First-principles data

1. Hg3Cd8ReTe12 (space group P1): r2SCAN+rVV10 volume per atom 34.1 Å³/atom
2. Ir3Ge7 (space group Im-3m), (211) surface: r2SCAN meta-GGA E_vac − E_F 4.71 eV
3. BaAlBO4 (space group Cm), Ni on Al's site: r2SCAN, against HSE06's band edges donor level below the CBM 5.19 eV
4. YCr8Ti7F48 (space group P-1): r2SCAN+U formation energy per atom -3.40 eV per atom
5. (001) YBO3 surface (space group Pnma): r2SCAN meta-GGA surface energy σ 0.89 J/m2
6. Lu15Bi16ReO48 (space group P1): HSE06 hybrid DFT calculated energy band gap 1.27 eV
7. (151) Zr2CuGe4 surface (space group Cmcm): r2SCAN meta-GGA E_vac − E_F 4.30 eV
8. Rh3Ge2Si (space group P1): RPBE (remark: +0.48 eV on another face) E_ads(O) from RPBE 0.25 eV
9. NaY2NS2 (space group P-3m1): r2SCAN meta-GGA G 45 GPa, modulus of elasticity 112 GPa
10. Ti7RuS24 (space group P1): r2SCAN+rVV10 volume per atom 18.8 Å³/atom
11. BiSb3Te6 (space group Pmc21): G0W0@r2SCAN calculated G₀W₀ quasiparticle band gap 0.92 eV [experimental value: BiSb3Te6 (alloy, R-3m): band gap = 0.17 eV (FTIR absorption edge)]
12. Sc5SnS4 (space group C2/m), (101) surface: r2SCAN meta-GGA (remark: on (101), N next to Sc, H to Sc and Sn) energy barrier for dissociating gaseous NH3 on the surface (r²SCAN) 0.45 eV, ΔE‡_diss(NH3*, r²SCAN) 1.42 eV, TS energy for NH3 bond scission calculated with the r2SCAN meta-GGA 0.447 eV, E_ads(dissociated NH3, adjacent fragments, r2SCAN) 0.09 eV
13. perovskite ScVO3, neutral O vacancy (Vac_{O}), oxygen-rich environment: r2SCAN meta-GGA energy of formation 5.97 eV
14. Si2Te (space group Cmcm): r2SCANh volume per atom 26.6 Å³/atom
15. (103) BaPt2Al5 surface (space group Immm): r2SCAN meta-GGA surface energy σ 1.13 J/m2
16. Zr6N5 (space group C2/m), dilute Y solute: r2SCAN meta-GGA enthalpy of solution of Y -0.07 eV, solution energy of Y at the solubility limit 0.25 eV, ΔV per Y atom 4.1 Å^3
17. HfGeO4 (space group I41/a): r2SCAN, of the electrons alone, at long wavelengths birefringence 0.058, real part of the refractive index 2.083
18. ZrMo2O8 (space group C2/m): optB86b-vdW total magnetic moment per atom 0.00 μB/atom
19. Mn3Au11 (space group C2/m): r2SCAN meta-GGA ρ_calc 16.24 g/cm^3, ΔE vs. competing phases 3 meV atom⁻¹, cohesive energy 3.59 eV per atom, electronic density of states at the Fermi level N(E_F) 0.29 per eV per atom
20. ZrTe4 (space group I41/a): r2SCAN meta-GGA incompressibility 35 GPa
21. Ti7TaC8 (space group Fm-3m), dilute As solute: r2SCAN meta-GGA C-site substitutional solution enthalpy of As 1.28 eV, heat of solution of arsenic on the carbon sublattice at the solubility limit 2.44 eV, As_C defect relaxation volume ΔV_rel 12.5 Å^3
22. Bi2Ga4O9 (space group P21212): r2SCAN meta-GGA energy gain upon hole self-trapping 0.614 eV, single-particle level of the hole polaron measured from the VBM 1.76 eV
23. HfNiSb (space group Pnma): r2SCAN meta-GGA calculated energy band gap 0.00 eV
24. LiMg (space group Imma): r2SCAN+rVV10 (remark: 28% if the elements aren't told apart) area fraction of the dominant facet family in the Wulff shape 23 %
25. ScCrTeO6 (space group P321): r2SCAN+U volume per atom 11.2 Å³/atom
26. Nb15C8As (space group Cm): r2SCAN meta-GGA formation energy per atom -0.47 eV per atom
27. HfTiO4 (space group P21212), (011) surface: r2SCAN meta-GGA (remark: perhaps lowered by a distortion) surface energy σ 1.25 J/m2
28. Ca2LaSi4 (space group Immm): r2SCAN meta-GGA incompressibility 69 GPa
29. (210) AcGaN surface (space group P4/nmm): r2SCAN meta-GGA (remark: perhaps lowered by a distortion) surface energy σ 0.62 J/m2
30. Th5Pd2 (space group C2/c): r2SCAN meta-GGA formation energy per atom -0.39 eV per atom
31. (130) YTi4N6 surface (space group Cmcm): the study of adsorption in HSE06 (starting from r2SCAN's structures) (remark: at this coverage) E_ads(H) from HSE06 -0.618 eV
32. Hf4Bi3Te (space group Pmmn): r2SCAN+rVV10 energy of exfoliation 31.0 meV/Å^2, exfoliation energy without dispersion correction 9.53 meV/Å^2